DFT results

compound & symmetry & lab value & theory & remark & incompressibility [GPa] \\
\hline
Hg3Zn2Te5 & C2 & - & SevenNet-l3i5 (machine-learned potential) & - & 38 \\
WRu2Pt & Cmcm & - & GGA-PBEsol & - & 339 \\
CdHg$_{2}$S$_{3}$ & Cc & - & GGA-PBEsol & - & 61 \\
HfZn3Al3 & R-3m & - & HSE06 hybrid DFT & - & 83 \\
Zr$_{3}$Ti$_{3}$CoS$_{2}$ & P$\bar{6}$2m & - & MACE-MPA-0 (machine-learned potential) & - & 152 \\
Ti$_{4}$AgZn & P4/mmm & - & r2SCAN meta-GGA & - & 122 \\
La$_{3}$IrPt$_{2}$ & C2/m & - & PET-MAD-S 1.6 (machine-learned potential) & - & 84 \\
LiNbFeSn & F$\bar{4}$3m & - & GGA-PBEsol & - & 157 \\
Ti2CrAg & P4/mmm & - & GGA-PBEsol & - & 141 \\
NaLi2AgI4 & Aem2 & - & HSE06 hybrid DFT & - & 16 \\
Sc$_{2}$NiAg & P4/mmm & - & PET-OMat-S (machine-learned potential) & - & 88 \\
Ba$_{2}$SnBi$_{2}$ & Immm & - & SevenNet-0 (machine-learned potential) & - & 29 \\
LiBaBiI6 & P312 & - & SevenNet-l3i5 (machine-learned potential) & - & 13 \\
Ti$_{3}$GaC & C2/m & - & GGA-PBEsol & - & 148 \\
KLi$_{2}$As & Pmmn & - & GGA-PBEsol & - & 21 \\
Mg$_{2}$PbSe$_{2}$Te & Cmc2$_{1}$ & - & GGA-PBEsol & - & 37 \\
La$_{3}$Pd$_{3}$PtGa$_{4}$ & Imm2 & - & GGA-PBEsol & - & 93 \\
ScIn$_{3}$Cr$_{2}$O$_{12}$ & Amm2 & - & PET-MAD-S 1.6 (machine-learned potential) & - & 152 \\
CaRu2C2 & I4/mmm & - & GGA-PBEsol & - & 119 \\
Ag2CdSiS2Se2 & Fmm2 & - & GGA-PBEsol & - & 63 \\
InTe & Pnnm & InTe (I4/mcm): bulk modulus = 28.7 GPa (high-pressure diffraction) & GGA-PBEsol & - & 49 \\
Fe$_{4}$CoAl$_{2}$ & R$\bar{3}$m & - & SevenNet-0 (machine-learned potential) & - & 147 \\
Ca$_{5}$Ga & P4/mmm & - & GGA-PBEsol & - & 23 \\
Pt$_{8}$Ga & I4/mmm & - & PET-OMat-S (machine-learned potential) & - & 228 \\
Ag$_{2}$Pd$_{4}$Al & P1 & - & EAM (force field) & - & 148 \\
Co4Pt5Cu & P4/mmm & - & MACE-MPA-0 (machine-learned potential) & - & 225 \\
Sr$_{3}$InO & Pm$\bar{3}$m & - & r2SCAN meta-GGA & - & 43 \\
Sr$_{2}$RhCoSi$_{2}$ & P$\bar{4}$m2 & - & MACE-MPA-0 (machine-learned potential) & - & 39 \\
BaCaRuAlO$_{6}$ & F$\bar{4}$3m & - & GGA-PBEsol & not the ground state & 176 \\
Bi4STe2Se3 & Cm & - & GFN1-xTB (tight binding) & - & 55 \\
Ag7Zn2Ga2 & Imm2 & - & PET-OMAD-S (machine-learned potential) & doubtful: it relaxed to a cell whose proportions differ from the given one's by over 8% & 98 \\
La$_{2}$ScZn & P4mm & - & GGA-PBEsol & - & 39 \\